Calculated properties

Within HSE06+D3, BiInSe3 (space group R3m) is found to have a calculated band gap of 1.42 eV. As measured, BiInSe3 (alloy, R-3m) has a band gap of 0.85 eV (film, optical). Within DD-r2SCANH with spin-orbit coupling, Cs2ZrO3 (space group Cmcm, orthorhombic) is found to have a calculated band gap of 6.86 eV. Within HSE06, ilmenite CdTiO3 (space group R-3) is found to have a calculated band gap of 4.69 eV. Experiment gives CdTiO3 (R-3) a band gap of 4.0 eV (film, 151.04 nm, UV-Vis transmission). ScPd3H (space group Pm-3m, cubic) was studied in r2SCAN, where its calculated band gap equals 0.00 eV. Within DD-r2SCANH with spin-orbit coupling, NaInSnTe4 (space group I-4, tetragonal) is found to have a calculated band gap of 1.87 eV. Li2CaO2 (space group P-3m1) was studied in HSE06+D3, where its calculated band gap equals 6.44 eV. CsPSe2 (space group C2/m, monoclinic) was studied in HSE06, where its calculated band gap equals 2.01 eV. BiTeI (space group Pnma, orthorhombic) was studied in HSE06, where its calculated band gap equals 1.71 eV. Experimentally, BiTeI (trigonal polar layered, P3m1) has a band gap of 0.36 eV (optical spectroscopy). Within HSE06, 3R-WSe2 is found to have a calculated band gap of 1.50 eV. When WSe2 (phase not stated) is measured, the band gap is 1.2 eV (multilayer, approximate). PbHgI4 (space group Cm, monoclinic) was studied in HSE06, where its calculated band gap equals 1.92 eV. Ga2Se3 (space group R3m) was studied in HSE06, where its calculated band gap equals 1.65 eV. Measurements on Ga2Se3 (phase not stated) find a band gap of 1.9 eV. RbHSeO3 (space group P-1, triclinic) was studied in HSE06, where its calculated band gap equals 5.79 eV. Within DD-r2SCANH with spin-orbit coupling, BaLa2Te4 (space group P2/m, monoclinic) is found to have a calculated band gap of 1.79 eV. Within HSE06, CsAsO2 (space group Pbcm, orthorhombic) is found to have a calculated band gap of 5.09 eV. Within HSE06, RbVB2O6 (space group Pna21, orthorhombic) is found to have a calculated band gap of 4.08 eV. Within r2SCAN, Li7Ir2Pb (space group Cmmm, orthorhombic) is found to have a calculated band gap of 0.00 eV. Na2S2O5 (space group P21/m, monoclinic) was studied in HSE06, where its calculated band gap equals 4.68 eV. Within r2SCAN+rVV10, BeAlF5 (space group Cc, monoclinic) is found to have a calculated band gap of 9.29 eV. Fe6SnGe (space group P4/mmm) was studied in r2SCAN, where its calculated band gap equals 0.00 eV. Within LDA, Ti2VAu (space group P42/mmc, tetragonal) is found to have a calculated band gap of 0.00 eV. Na3ScBr6 (space group C2, monoclinic) was studied in DD-r2SCANH with spin-orbit coupling, where its calculated band gap equals 6.19 eV. Lu2N (space group R-3m) was studied in r2SCAN, where its calculated band gap equals 0.00 eV. LiAlI4 (space group Pmn21, orthorhombic) was studied in HSE06, where its calculated band gap equals 3.90 eV. SrZnPH (space group P4/nmm, tetragonal) was studied in HSE06, where its calculated band gap equals 1.61 eV.